DFT results

Q: What does DFT (PBE) give for Fe3Pb in Fm-3m?
A: The magnetic moment is 1.74 μ_B/atom.

Task: estimate the PBE0@PBE result for BaSrCd4As4 in P-3m1 (at 0.5 GPa).
Answer: theoretical Eg (direct) 1.436 eV

Task: estimate the r2SCAN+D3(BJ) result for Li2AgCl3 in Immm, no. 71 (+1.6% biaxial strain in the (100) plane).
Answer: me* 0.47 m_e

Q: What does PBEsol+D3(BJ) give for ordered Mg0.25Hg0.25Zn0.5O in P3m1, no. 156 (+6.75% shear strain between [0001] and [1-100])?
A: The minimum optical phonon frequency ω_min at the Γ point (imaginary modes negative) is 38.88 cm^-1.

Q: What does DFT (PBE) give for HfPtSi2 in Pmn21, no. 31 (-1.5% biaxial strain in the (100) plane)?
A: The a is 4.177 Å, the lattice constant b is 5.683 Å, the cell parameter along the c axis is 5.213 Å, the density ρ is 11.53 g/cm^3, the average distance from each atom to its closest neighbor is 2.594 Å and the shortest Si nearest-neighbour distance is 2.550 Å.

Q: What does DFT (PBEsol) give for AuCuCoSn in P3m1, no. 156 (remark: without LO-TO splitting)?
A: The highest phonon wavenumber at q = 0 (without LO–TO splitting) is 266 cm^-1.

Task: estimate the AM05 result for ThNi2 in Fd-3m, no. 227.
Answer: minimum optical phonon frequency ω_min at the Γ point (imaginary modes negative) 93.23 cm^-1

Task: estimate the DFT-LDA result for ordered In0.5Ga0.5ClBr in C2/m, no. 12 (remark: doubtful: it includes the strain energy of another functional's geometry).
Answer: heat of formation -1.03 eV atom⁻¹

Q: What does GFN1-xTB (tight binding) give for SnCSi14 in P-42m?
A: The V/N is 20.8 Å³ per atom.

Q: What does PET-MAD-S 1.6 (machine-learned potential) give for HfNiSi2 in Pmm2, no. 25 (at 20 GPa)?
A: The V/N is 13.0 Å³ per atom.

Task: estimate the TPSS result for LuNbMo4 in F-43m, no. 216.
Answer: DOS near EF (about ±0.2 eV) 0.513 states/eV per atom

Task: estimate the DFT-LDA result for Cd5ZnS5Se in P2, no. 3 (+3% uniaxial strain along [001]).
Answer: hole effective mass mh* harmonically averaged over directions 0.224 m_e

Q: What does DFT (r2SCAN) give for HgMnTe2 in Cm (remark: doubtful: it includes the strain energy of another functional's geometry)?
A: The heat of formation is -0.37 eV atom⁻¹.

Q: What does DFT (PBE) give for zinc-blende SiGe in F-43m?
A: The Hill-averaged shear modulus GH is 55.31 GPa, the modulus of elasticity (Hill average) is 133.1 GPa, the C11 is 130.4 GPa, the C12 is 46.82 GPa and the C44 is 66.72 GPa.

Task: estimate the revPBE+D3(BJ) result for 2H-Ag (-3% biaxial strain in the (0001) plane).
Answer: minimum optical phonon frequency ω_min at the Γ point (imaginary modes negative) 68.83 cm^-1

Q: What does GFN1-xTB (tight binding) give for ordered GaP0.5As0.5 in Cmm2, no. 35 (-2% uniaxial strain along [100])?
A: The strain energy is 2.770 meV per atom and the uniaxial stress (+ tensile, − compressive) is -1.950 GPa.

Task: estimate the DFT-LDA result for Ga4Al3Sb7 in R3m, no. 160 (remark: doubtful: it includes the strain energy of another functional's geometry).
Answer: heat of formation -0.12 eV atom⁻¹

Q: What does PBE+D3(BJ) give for 1T-SnSe2 in P-3m1?
A: The a is 3.835 Å, the cell parameter along the c axis is 6.000 Å, the density ρ is 6.013 g/cm^3, the average distance from each atom to its closest neighbor is 2.727 Å, the shortest Sn nearest-neighbour distance is 2.727 Å and the distance from tin to the furthest atom in its first coordination sphere is 2.727 Å.
When it is measured, a = 3.81, c = 6.14 Å (single crystal) and the density is 6.01 g/cm³ (trigonal).

Task: estimate the PET-OMat-S (machine-learned potential) result for trigonal BaSi2.
Answer: V/N 25.7 Å³ per atom
When it is measured, the volume is 25.20 Å³/atom (diffraction).

Q: What does hybrid DFT (HSE06) give for CuO in P42/mnm?
A: The theoretical band gap Eg is 0.00 eV.

Task: estimate the PW91 result for Mg2Pd in P6222, no. 180 (on the lattice of Mg2Ni).
Answer: theoretical band gap Eg 0.00 eV

Task: estimate the DFT (PBEsol) result for GaN (+1% uniaxial strain along [0001]).
Answer: mean transverse strain ε_trans -0.187 %

Task: estimate the DFT-LDA result for Mg4HfSnO8 in P2/m, no. 10.
Answer: theoretical Eg (direct) 3.503 eV

Task: estimate the GW (G₀W₀@PBE) result for rutile SnO2.
Answer: theoretical Eg (direct) 1.755 eV
When it is measured, the band gap is 3.64 eV.

Q: What does HSE06@PBE give for Ta2O5 in Cmmm, no. 65?
A: The theoretical band gap Eg is 3.94 eV.
In the lab, Ta2O5 (phase not stated) shows a band gap of 4.0 eV (n-type).

Task: estimate the DFT (PBEsol) result for Ni3Cu3Al2 in P-4m2, no. 115.
Answer: C33 225.3 GPa, C44 121.7 GPa, polycrystalline Poisson's ratio ν (Hill average) 0.306, speed of sound (longitudinal, polycrystalline) 6.088 km/s, aggregate shear-wave velocity VS 3.220 km/s and elastic Debye temperature θD 476.5 K

Task: estimate the revPBE result for Sr2CoMnO5 in P4/mmm.
Answer: magnetic moment 0.67 μ_B/atom

Q: What does DFT (PBEsol) give for InGaN2 in P3m1 (+1.2% uniaxial strain along [0001])?
A: The strain energy is 1.496 meV per atom and the uniaxial stress (+ tensile, − compressive) is 3.170 GPa.

Task: estimate the DFT (PBEsol) result for Pt3PdGeSi3 in Pm, no. 6 (-2.4% uniaxial strain along [010]).
Answer: distance from platinum to the furthest atom in its first coordination sphere 2.998 Å and mean transverse strain ε_trans 0.884 %

Q: What does DFT (PBEsol) give for InCo3BiS2 in R-3m, no. 166 (+3% biaxial strain in the (0001) plane)?
A: The magnetic moment is 0.12 μ_B/atom.

Q: What does DFT (PBEsol) give for MgZn2O3 in P-3m1, no. 164 (+4.5% biaxial strain in the (0001) plane, other dimensions held)?
A: The low-frequency dielectric constant is 36.5.

Q: What does DFT-LDA give for Mn3GaN in Pm-3m (spins ferromagnetic)?
A: The magnetic moment is 0.58 μ_B/atom.